Task: estimate the rigid-ion Morse (force field) result for SrSiO3 (Pm-3m).
Answer: softest optical mode frequency at q = 0 (negative if unstable) 173.8 cm^-1

Q: What does HSE06 give for ZnNaRb2F6 (Fm-3m) (remark: without LO-TO splitting)?
A: The highest optical phonon frequency at Γ is 434 cm^-1.

Task: estimate the r2SCAN+D3(BJ) result for Nb2S5 (C2/c).
Answer: atomic volume 21.4 Å3/atom

Q: What does HSE06 give for Rh3ScB2 (P6/mmm)?
A: The heat of formation is -0.86 eV per atom.

Task: estimate the PBEsol result for Ni2YLa2 (Cmmm).
Answer: electronic density of states near the Fermi level (within about 0.2 eV) 0.818 states/eV per atom, shear modulus (VRH average) 16.15 GPa, Young's modulus E in the Hill approximation 44.30 GPa, direction-averaged ωp 3.104 eV, ρ0λ averaged over transport directions 19.84 10⁻¹⁶ Ω m² and VRH Poisson's ratio 0.371

Q: What does r2SCAN+D3(BJ) give for delafossite YCuO2 (R-3m) (+2% uniaxial strain along [11-20], other dimensions held)?
A: The static dielectric constant κ is 10.6.

Q: What does r²SCAN give for GeHfO3 (P21/m)?
A: The compression modulus is 97 GPa.

Task: estimate the r²SCAN result for WTa5 (P-3m1) (P = 16 GPa).
Answer: atomic volume 16.5 Å3/atom

Task: estimate the HSE06 result for WSi (P4/nmm) (uniaxial strain ∥ [100]: +1%) (remark: without LO-TO splitting).
Answer: highest optical phonon frequency at Γ 398 cm^-1

Task: estimate the rev-vdW-DF2 result for CdNaTlO2 (C2/m) (remark: doubtful: it includes the strain energy of another functional's geometry).
Answer: heat of formation -1.02 eV per atom

Task: estimate the LDA result for Al3InN3P (Pm).
Answer: atomic volume 13.4 Å3/atom

Task: estimate the HSE06 result for GaCdZr4 (I422) (uniaxial strain ∥ [110]: +2%).
Answer: theoretical VBM–CBM gap 0.00 eV

Q: What does MGGAC give for TlVF6 (R-3m)?
A: The theoretical lowest direct bandgap is 2.423 eV.

Q: What does WC give for MoAs (P63/mmc)?
A: The electronic density of states near the Fermi level (within about 0.2 eV) is 0.509 states/eV per atom.

Task: estimate the OFR2 result for Sn2Pb3S3Se2 (R3m).
Answer: heat of formation -0.56 eV per atom

Task: estimate the TASK result for Rb2LaYTe4 (P2/m).
Answer: harmonic mean of the directional hole effective masses 0.525 m₀

Q: What does MS0 give for ordered In0.2Al0.8N (R3m)?
A: The theoretical lowest direct bandgap is 1.605 eV.
Measurements on In0.2Al0.8N (alloy, P63mc) find a band gap of 4.24 eV (film, along c, 300 K, spectroscopic ellipsometry).

Task: estimate the M05 result for AtCl3 (Cmc21) (+5.4% shear strain between [100] and [001]).
Answer: theoretical VBM–CBM gap 3.29 eV

Q: What does optB88-vdW give for Cu6ScY (P4/mmm)?
A: The theoretical VBM–CBM gap is 0.00 eV.

Q: What does Stillinger-Weber (force field) give for Zn3Cd3S2Se4 (P3m1)?
A: The C44 is 30.61 GPa, the VRH Poisson's ratio is 0.278, the isotropic aggregate VP is 4.611 km s⁻¹, the aggregate shear-wave velocity VS is 2.558 km s⁻¹ and the elastic Debye temperature θD is 293.4 K.

Q: What does PBEsol give for AlNiRuNb (I-4m2) (P = 4 GPa)?
A: The softest optical mode frequency at q = 0 (negative if unstable) is 162.6 cm^-1.

Q: What does DD-PBE0 give for ordered SrTe0.25S0.75 (Pm-3m)?
A: The theoretical VBM–CBM gap is 3.41 eV.

Task: estimate the HSE06 result for AuCuPd2V6 (Amm2) (uniaxial strain ∥ [001]: -3%).
Answer: theoretical VBM–CBM gap 0.00 eV

Q: What does revTPSS give for OsNbSb (F-43m)?
A: The atomic volume is 19.7 Å3/atom.